hexagonal Au5Ag in P-62m, hexagonal was studied in DFT (r2SCAN), where its lattice constant a equals 5.018 Å, its lattice constant c equals 4.819 Å, its density equals 17.26 g/cm³, its mean distance to the nearest neighbour equals 2.897 Å, its shortest distance from Au to its first shell of neighbours equals 2.896 Å and its longest distance from Au to its first shell of neighbours equals 2.934 Å. rhombohedral BaAuZnIn in R3m, rhombohedral was studied in DFT (r2SCAN), where its volume equals 27.8 Å³/atom. Within DFT (PBEsol), RbLiZnSe2 in I-4m2 is found to have a lowest optical phonon at the zone centre (negative if imaginary) of 64.52 cm⁻¹, a mean electronic relative permittivity of 5.261 and a long-wavelength refractive index (mean over directions) of 2.294. Within r2SCAN+D3(BJ), In2SSeTe in P21/m is found to have a lowest optical phonon at the zone centre (negative if imaginary) of -35.66 cm⁻¹. Within DFT (PBEsol), Pb2Ge2SeTe3 in R-3m is found to have a lowest optical phonon at the zone centre (negative if imaginary) of -52.08 cm⁻¹. cubic Sc4P3Se in Pm-3m, cubic (on the lattice of Sc4As3Se) was studied in DFT (PBEsol), where its density of states within about 0.2 eV of the Fermi level equals 0.223 states/eV per atom. tetragonal Ag2CuRu in I-4m2, tetragonal was studied in hybrid DFT (HSE06) (remark: doubtful: it includes the strain energy of another functional's geometry), where its energy of formation equals 0.47 eV/atom. tetragonal RhPd3 in I4/mmm, tetragonal (on the lattice of RhCu3) was studied in HSE12s, where its theoretical band gap equals 0.00 eV. tetragonal La2Mn2O3S2 in I4/mmm, tetragonal was studied in WC (remark: not the ground state), where its net moment equals 1.08 μB/atom. Within WC, Ni4N in Pm-3m (+2.4% biaxial strain in the (001) plane) is found to have a volume of 10.4 Å³/atom. Within DFT (LDA), tetragonal LiAuMoO4 in I-4, tetragonal (remark: doubtful: it relaxed to a cell whose proportions differ from the given one's by over 8%) is found to have an energy of formation of -1.67 eV/atom. monoclinic Lu3ScHf2C4 in C2, monoclinic was studied in PET-MAD-S 1.6 (machine-learned potential), where its shear modulus (Hill average) equals 84.25 GPa, its Young's modulus (Hill average) equals 202.8 GPa, its highest zone-centre vibration of the computed cell equals 572.0 cm⁻¹, its energy of mixing from Sc2HfC2 and Lu2HfC2 in the Immm structure equals 2.713 meV/atom, its Poisson's ratio (Hill average) equals 0.203 and its longitudinal speed of sound in a polycrystal equals 4.776 km/s. Within HISS, monoclinic LuScIn4S8 in C2/m, monoclinic (-3% biaxial strain in the (010) plane) is found to have a theoretical band gap of 0.00 eV. Ti4C in I41/amd was studied in DFT (PBEsol), where its volume equals 14.0 Å³/atom. tetragonal LuTi2Ga4 in I4/mmm, tetragonal was studied in PET-OMAD-S (machine-learned potential), where its energy of formation equals -0.56 eV/atom. Within DFT (PBEsol), orthorhombic SrYAuSTe2 in Cmcm, orthorhombic is found to have a volume of 26.4 Å³/atom. Within r2SCAN+rVV10, cubic TaNi2Al in Fm-3m, cubic (+1% biaxial strain in the (001) plane) is found to have a volume of 13.1 Å³/atom. Experimentally, Pd3In (I4/mmm) has a formation enthalpy of -212.6 kJ/mol (powder, 320 K, liquid-tin solution calorimetry). Within hybrid DFT (HSE06), cubic Pd3In in Pm-3m, cubic (remark: doubtful: it includes the strain energy of another functional's geometry) is found to have an energy of formation of -0.61 eV/atom. triclinic Ag4Ti2S2Te3Se in P1, triclinic was studied in DFT (r2SCAN), where its volume equals 26.9 Å³/atom. rhombohedral LiIrSSe in R3m, rhombohedral was studied in MS-PBEl, where its theoretical band gap equals 0.96 eV. rhombohedral MgRh5 in R32, rhombohedral (+2.4% biaxial strain in the (0001) plane, other dimensions held) was studied in DFT (r2SCAN), where its density of states within about 0.2 eV of the Fermi level equals 1.460 states/eV per atom, its energy relative to the unstrained cell equals 23.83 meV/atom and its mean in-plane stress, positive in tension equals 10.43 GPa. Within DFT (PBEsol), monoclinic RbCu3S2 in C2/m, monoclinic is found to have a theoretical band gap of 0.45 eV. Within DFT (LDA), Ge2Bi2S5 in P-3m1 is found to have a bulk modulus of 51 GPa. Within DFT (PBEsol), monoclinic VRh in P2/m, monoclinic (+2% biaxial strain in the (001) plane, other dimensions held) (remark: without LO-TO splitting) is found to have a top optical phonon of 280 cm-1. Within hybrid DFT (HSE06), merenskyite (PdTe2) (-0.75% uniaxial strain along [0001]) is found to have a density of states within about 0.2 eV of the Fermi level of 0.384 states/eV per atom, a mean Fermi velocity of 7.090 10⁵ m/s, an energy relative to the unstrained cell of 0.196 meV/atom and a uniaxial stress, positive in tension of -0.435 GPa. Within DFT (LDA), monoclinic Y6Ge3Se2S in C2/m, monoclinic (+1.5% biaxial strain in the (001) plane) is found to have a density of states within about 0.4 eV of the Fermi level of 0.279 states/eV per atom, an energy relative to the unstrained cell of 3.761 meV/atom and a mean in-plane stress, positive in tension of 1.871 GPa. rhombohedral Cs3TlF4 in R3m, rhombohedral (-2% biaxial strain in the (0001) plane) was studied in PET-MAD-S 1.6 (machine-learned potential), where its volume equals 25.9 Å³/atom. monoclinic Ba2ZnO2I2 in C2/m, monoclinic was studied in DFT (r2SCAN), where its mean lattice thermal conductivity at 300 K equals 1.452 W/(m K) and its mean lattice thermal conductivity at 300 K with a single isotope of each element equals 1.456 W/(m K). Ga3AlP2Sb2 in P3m1 was studied in DFT (PBEsol), where its density of states within about 0.2 eV of the Fermi level equals 0.070 states/eV per atom, its shear modulus (Hill average) equals 35.05 GPa, its Young's modulus (Hill average) equals 89.01 GPa, its elastic constant C11 equals 113.0 GPa, its elastic constant C12 equals 44.67 GPa and its elastic constant C13 equals 31.17 GPa. AuRhS2 in R-3m was studied in DFT (PBEsol), where its energy of formation equals -0.42 eV/atom. Within DFT (PBEsol), monoclinic TaP4 in C2/c, monoclinic is found to have a lowest optical phonon at the zone centre (negative if imaginary) of 106.8 cm⁻¹, an electron-phonon coupling constant λ of 0.329 and an electrons' mean free path at 300 K of 9.051 nm. Within DFT (PBEsol), cubic Ge5Sb3 in Pm-3m, cubic is found to have a theoretical band gap of 0.00 eV.